First-principles data

[r²SCAN] chalcopyrite ZnGeAs2 (I-42d), -3% uniaxial strain along [001]: volume = 22 Å³ per atom [experiment: unstrained ZnGeAs2 (I-42d): volume 22.40 Å³/atom (diffraction)]
[MS2] W4Se5Te3 (Pm): calculated band gap = 0.9 eV